First-principles data

Li4Hg2P2Se in P-3m1, no. 164 / r²SCAN+rVV10 / volume: 18.8 Å³ per atom
NaCa2Zn4N4F in P21/m, no. 11 / r²SCAN / volume: 12.5 Å³ per atom
Pb2Bi in P-3m1 / optB86b-vdW / volume: 30.8 Å³ per atom
PdIn in Pm-3m / r²SCAN / volume: 17.5 Å³ per atom
Sc3SbSe6 in C2/m / HSE06 / volume: 25.8 Å³ per atom
Y7Ac8ScO24 in P-1 / r²SCAN / volume: 15.8 Å³ per atom
terbium vanadium boride (TbVB4) in Cmmm, no. 65 / r²SCAN / volume: 10.1 Å³ per atom
niobyl phosphate in Cc, no. 9 / r²SCAN / volume: 12.9 Å³ per atom; vs expt.: NbO(PO4) (P4/n): volume 11.97 Å³/atom (diffraction)